compound & space group & system & experimental value & theory & remark & result \\
\hline
InMn$_2$Sr$_5$O$_{10}$ & I4/mmm & - & - & PBE+U & - & unit-cell edge length a 5.382 Å; c 17.82 Å \\
Ni$_4$Pd$_2$PtFe & Pmm2 & (010) in-plane biaxial strain of -0.5% & - & GGA-PBEsol & - & unit-cell edge length a 3.675 Å; unit cell dimension b 3.733 Å; c 7.124 Å; ρ 11.87 g/cm³; avg. NN distance r$_{NN}$ 2.490 Å; minimum first-shell distance around Pt 2.597 Å \\
Lu2YSc3O9 & P3m1 & - & - & r²SCAN & - & unit-cell edge length a 3.503 Å; c 17.03 Å; ρ 6.584 g/cm³; avg. NN distance r$_{NN}$ 2.177 Å; minimum first-shell distance around Y 2.151 Å; maximum first-shell bond length around yttrium 2.151 Å \\
AlGa$_2$ScO$_6$ & P4/mmm & under an applied pressure of 9 GPa & - & GGA-PBEsol & - & unit-cell edge length a 3.750 Å; c 7.610 Å; ρ 4.770 g/cm³; avg. NN distance r$_{NN}$ 1.960 Å; minimum first-shell distance around Sc 1.875 Å; maximum first-shell bond length around scandium 2.032 Å \\
AlWMo & Imm2 & at 4 GPa & - & GGA-PBE & - & unit-cell edge length a 2.685 Å; unit cell dimension b 4.253 Å; c 8.119 Å; ρ 10.99 g/cm³; avg. NN distance r$_{NN}$ 2.664 Å; minimum first-shell distance around Mo 2.653 Å \\
IrEuP & P2$_1$3 & - & a = 6.272 Å (single crystal, single-crystal X-ray diffraction) & PBE+U & - & unit-cell edge length a 6.336 Å \\
ordered TlGaS$_{0.5}$Se$_{1.5}$ & P3m1 & under an applied pressure of 0.5 GPa & - & PBE+D3(BJ) & - & unit-cell edge length a 3.899 Å; c 15.90 Å; ρ 6.484 g/cm³; avg. NN distance r$_{NN}$ 2.567 Å; minimum first-shell distance around Ga 2.514 Å; maximum first-shell bond length around gallium 2.626 Å \\
Li$_2$GeMoO$_6$ & R$\bar{3}$ & under an applied pressure of 8 GPa & - & r²SCAN & - & unit-cell edge length a 4.924 Å; c 12.95 Å; ρ 5.102 g/cm³; avg. NN distance r$_{NN}$ 1.879 Å; minimum first-shell distance around Mo 1.899 Å; maximum first-shell bond length around molybdenum 1.899 Å \\
ordered W$_{0.75}$Mo$_{0.25}$O$_3$ & Pmmm & - & - & GGA-PBE & - & unit-cell edge length a 3.824 Å; unit cell dimension b 5.408 Å; c 10.81 Å; ρ 6.232 g/cm³; avg. NN distance r$_{NN}$ 1.911 Å; minimum first-shell distance around O 1.907 Å \\
MgZn5Se3Te3 & P3m1 & - & - & GGA-PBEsol & - & unit-cell edge length a 4.170 Å; c 20.57 Å; ρ 5.204 g/cm³; avg. NN distance r$_{NN}$ 2.501 Å; minimum first-shell distance around Se 2.438 Å; maximum first-shell bond length around selenium 2.553 Å \\
Bi$_2$Pd$_4$ZrCa & R$\bar{3}$m & - & - & GGA-PBEsol & - & unit-cell edge length a 4.768 Å; c 24.00 Å; ρ 10.28 g/cm³; avg. NN distance r$_{NN}$ 2.788 Å; minimum first-shell distance around Bi 2.812 Å; maximum first-shell bond length around bismuth 3.451 Å \\
NiLa$_2$SiO$_6$ & P4/mmm & - & - & GGA-PBEsol & not the ground state & unit-cell edge length a 3.736 Å; c 7.708 Å; ρ 7.108 g/cm³; avg. NN distance r$_{NN}$ 1.969 Å \\
ZrSeO$_4$ & P2/m & under an applied pressure of 7.5 GPa & - & GGA-PBEsol & - & unit-cell edge length a 4.722 Å; unit cell dimension b 3.164 Å; c 4.698 Å; ρ 5.542 g/cm³; avg. NN distance r$_{NN}$ 2.013 Å; average nearest-neighbor distance at the 6-coordinate Zr site 2.064 Å \\
Sr2SnZrO6 & Amm2 & - & - & GGA-PBE & - & unit-cell edge length a 8.243 Å; unit cell dimension b 5.876 Å; c 5.878 Å; ρ 5.612 g/cm³; avg. NN distance r$_{NN}$ 2.221 Å; minimum first-shell distance around Sr 2.872 Å \\
ordered BiTa$_{0.5}$Nb$_{1.5}$Ge$_2$Sb & I4mm & - & - & GGA-PBEsol & - & unit-cell edge length a 5.290 Å; c 16.54 Å; ρ 10.13 g/cm³; avg. NN distance r$_{NN}$ 2.756 Å \\
Al$_8$Ni$_4$Co$_3$Rh & P4/mmm & - & - & LDA & - & unit-cell edge length a 2.831 Å; c 22.77 Å; ρ 6.646 g/cm³; avg. NN distance r$_{NN}$ 2.446 Å; minimum first-shell distance around Ni 2.451 Å; maximum first-shell bond length around nickel 2.831 Å \\